DFT results

formula	symmetry	system	method	remark	result	observed
MgSn2Te3	P-3m1	-	DFT-PBEsol	without LO-TO splitting	highest phonon wavenumber at q = 0 (without LO–TO splitting) 197 cm-1	-
Zn4MgSeS2Te2	Cm	-	DFT-HSE06	-	maximum zone-centre phonon frequency ω_max of the modelled cell 333.9 cm-1; alloy formation enthalpy from the Cm parent compounds MgZn4Se3Te2 and MgZn4S3Te2 -5.838 meV per atom	-
TaTlF6	R-3m	-	SevenNet-l3i5 (machine-learned potential)	-	bulk modulus B 16 GPa	-
In2Zn3O6	R3m	-	DFT-PBEsol	-	calculated minimum direct energy gap 0.576 eV	In2Zn3O6 (lamellar, wurtzite-type ZnO slabs interspersed with InO3 lamella, R-3m): band gap = 2.6 eV
Bi2Ru2ZrHf	P-4m2	-	PET-OMAD-S (machine-learned potential)	-	lowest zone-center optical phonon frequency (negative if imaginary) 67.46 cm-1	-
Ti2ZrN3	P4/nmm	-	r2SCAN+SOC	-	calculated band gap 0.0 eV	-
half-Heusler PtTiGe	-	+1% uniaxial strain parallel to [001]	DSH	-	calculated minimum direct energy gap 2.425 eV	-
Nb2Mg3O8	C2/m	-4.5% uniaxial deformation along [001], cell otherwise fixed	MACE-MPA-0 (machine-learned potential)	without LO-TO splitting	highest phonon wavenumber at q = 0 (without LO–TO splitting) 819 cm-1	-
AgCsO2	C2/c	-	GW (G0W0@r2SCAN)	-	calculated minimum direct energy gap 3.655 eV	-
LiRb2Cs3Sb2	R-3m	-	DFT-PBEsol	-	volume per atom 42 Å³ per atom	-
L12 Pt3Mn	Pm-3m	-	DFT-HSE06	-	volume per atom 15 Å³ per atom	volume = 14.83 Å³/atom (diffraction)
Hg2Mg2TeSe3	Fmm2	-	DFT-r2SCAN	-	electron effective mass m* 0.11 m_0	-
Ca2In2Se5	P-3m1	-	DFT (LDA)	-	volume per atom 27 Å³ per atom	-
YLaCa4N4	P2/m	-	PET-OMat-S (machine-learned potential)	-	maximum zone-centre phonon frequency ω_max of the modelled cell 490.7 cm-1; alloy formation enthalpy from the R-3m parent compounds Ca2LaN2 and Ca2YN2 13.29 meV per atom	-
YRb2SbTe4	P2/m	-	DFT-PBEsol	-	bulk modulus B 29 GPa	-
Al2In4NP5	Pm	-	MACE-MPA-0 (machine-learned potential)	-	Hill shear modulus 33.99 GPa; Young's modulus (Voigt–Reuss–Hill average) 89.69 GPa; ν_VRH 0.320; theoretical Vickers hardness (Hv, empirical model) 5.132 GPa; polycrystalline longitudinal elastic wave velocity vl 5.519 km/s; transverse elastic wave velocity in the polycrystal 2.842 km/s	-